Calculated properties

crystal; space group; system; theory; remark; result; expt.
Hf4Zr3C7; Cm; B substituting for C (site 4 of 7), 1 in 21; DFT-HSE06; doubtful: it includes the strain energy of another functional's geometry; substitution energy 1.37 eV; -
(010)-oriented Ga3PAs2 surface; No. 9; 5.9 Å slab; DFT-r2SCAN; -; electron affinity (EA) 4.80 eV; -
ScNbPt2Sn2; No. 31; -; PET-OMat-S+D3(BJ) (machine-learned potential); -; bulk modulus B0 140 GPa; -
GaAlS3; -; two-dimensional crystal; DFT-HSE06; -; valence band maximum below the vacuum level 7.43 eV; -
V-phase Sc2AlSi2; -; neutral boron in an interstitial position (B_i), 30 atoms per supercell; DFT-HSE06; -; near-Fermi-level density of states (DOS, window half-width ≈ 0.4 eV) 0.290 states/eV per atom; -
Na4In3RhSe8; No. 166; -; DFT-HSE06; -; formation energy referenced to the R-3m phases of NaRhSe2 and NaInSe2 13.09 meV atom⁻¹; -
MnAuZn2; No. 119; neutral gold-site vacancy (VAu), 32 atoms per supercell; DFT-r2SCAN; -; "near-Fermi-level density of states (DOS, window half-width ≈ 0.4 eV) 0.351 states/eV per atom; spin polarisation of the electronic states near the Fermi level -25.49 %; net magnetic moment of the simulation cell (spin only) 32.25 Bohr magnetons; maximum local spin moment 4.118 Bohr magnetons"; -
CsNaZnS2; C2/c; (100) surface, 10.0 Å film; SCAN; -; valence band maximum below the vacuum level 4.81 eV; -
Mo2Sn2Se5S3; No. 6; -; DFT-HSE06; -; calculated band gap 0.00 eV; -
SrRh2SiAs; No. 107; neutral antisite silicon on the rhodium sublattice (SiRh), 25 atoms per supercell; DFT-HSE06; -; near-Fermi-level density of states (DOS, window half-width ≈ 0.4 eV) 0.311 states/eV per atom; -
SrAgSi; No. 119; neutral strontium-site vacancy (VSr) (next to 8 Ag and 4 Si), 30 atoms per supercell; DFT-HSE06; -; near-Fermi-level density of states (DOS, window half-width ≈ 0.4 eV) 0.453 states/eV per atom; -
CoTe; P4/nmm; -; MS1; -; near-Fermi-level density of states (DOS, window half-width ≈ 0.4 eV) 0.756 states/eV per atom; -
Mg2CdAg3Cu2; No. 21; -; vdW-DF; -; near-Fermi-level density of states (DOS, window half-width ≈ 0.4 eV) 0.284 states/eV per atom; -
CdS; No. 1; neutral cadmium-site vacancy (VCd) (site 6 of 6), Cd-rich case, periodic cell with 36 atoms; PET-OMAD-S (machine-learned potential); -; formation enthalpy 3.94 eV; -
NiPt5Al2; No. 139; -; DFT-PBEsol; -; "Poisson's ratio (Voigt–Reuss–Hill average) 0.310; polycrystalline longitudinal elastic wave velocity vl 4.883 km/s; S-wave velocity of the polycrystalline material 2.563 km/s; θD^el 353.9 K"; -
(100)-oriented Rb2AgNbSe4 surface; No. 70; 6.0 Å slab; DFT-PBEsol; -; valence band maximum below the vacuum level 3.96 eV; -
La2RuZn4; No. 129; -; DFT-r2SCAN; -; near-Fermi-level density of states (DOS, window half-width ≈ 0.4 eV) 0.367 states/eV per atom; -
Sn3S2Se4; -; neutral Se-on-Sn antisite (next to 4 S and 2 Se) in a sheet, 27-atom cell; LAK; -; "calculated widest DOS gap near the Fermi level EF 1.585 eV; calculated E_LUMO − E_HOMO 1.585 eV"; -
wolframite-type ScNbO4; -; substitutional germanium on the niobium site (GeNb), site fraction 1/8; DFT-HSE06; -; "calculated widest DOS gap near the Fermi level EF 3.873 eV; calculated E_LUMO − E_HOMO 0.568 eV; net magnetic moment of the simulation cell (spin only) 1 Bohr magnetons; maximum local spin moment 0.390 Bohr magnetons"; ScNbO4 (P2/c): optical gap 4.8 eV (from a fit with excitons, not a Tauc plot, at room temperature, by diffuse reflectance, on a powder)
(11-20)-oriented Ti6Ta2Mo surface; No. 147; 15.7 Å slab; DFT-PBEsol; -; E_surf 2.21 J m-2; -
HgZn5Se3Te3; No. 156; neutral antisite selenium on the zinc sublattice (SeZn) (site 3 of 5), 36-atom host supercell, chemical potentials taken from the elemental phases; BEEF-vdW; doubtful: it includes the strain energy of another functional's geometry; formation enthalpy 2.61 eV; -
hexagonal graphite (C); -; cobalt substitutional (CoC) (site 1 of 2), 3.57% Co substitution; PBEsol+DMFT; -; "max. long-lived d moment (PM state) 0.440 Bohr magnetons; largest instantaneous d-shell moment m_inst 1.401 Bohr magnetons"; -
K5AuO2Te; P4/mmm; neutral K vacancy (10-fold site), 36-atom cell; DFT-r2SCAN; -; "calculated widest DOS gap near the Fermi level EF 1.650 eV; calculated E_LUMO − E_HOMO 0.000 eV"; -
TiVCl6; C2/m; -; DFT-HSE06; -; "calculated widest DOS gap near the Fermi level EF 1.395 eV; calculated E_LUMO − E_HOMO 1.395 eV; maximum local spin moment 2.323 Bohr magnetons"; -
(100)-oriented HfGeTe surface; No. 129; 5.8 Å slab; DFT-HSE06; -; calculated band gap 0.00 eV; -
(010)-oriented HgSbTeI surface; No. 8; 6.4 Å slab; DFT-HSE06; -; E_surf 0.30 J m-2; -
(001)-oriented Hf2Sn surface; No. 139; 4.8 Å slab; DFT-PBEsol; -; near-Fermi-level density of states (DOS, window half-width ≈ 0.2 eV) 1.466 states/eV per atom; -
(100)-oriented Mg2Sn5 surface; No. 127; 10.4 Å slab; DFT (LDA); doubtful; near-Fermi-level density of states (DOS, window half-width ≈ 0.2 eV) 0.458 states/eV per atom; -
Ti2As; I4/mmm; -; DFT-PBEsol; -; near-Fermi-level density of states (DOS, window half-width ≈ 0.2 eV) 0.689 states/eV per atom; -
Cu5Hg2Al; Fmmm; -; HISS; -; average volume per atom 14.4 Å³ per atom; -
Sr7CaMg2Zn6; Fmm2; -; MACE-MPA-0 (machine-learned potential); -; "Hill-averaged shear modulus GH 16.43 GPa; VRH Young's modulus 40.31 GPa; Γ-point frequency of the computational cell's topmost phonon branch 173.9 1/cm; formation energy referenced to the I4/mmm phases of Sr4MgZn3 and Ca4MgZn3 3.565 meV atom⁻¹; Poisson's ratio (Voigt–Reuss–Hill average) 0.227; polycrystalline longitudinal elastic wave velocity vl 3.569 km/s"; -
Ga2Al2BP5; Cm; -; DFT-PBEsol; -; average volume per atom 18.3 Å³ per atom; -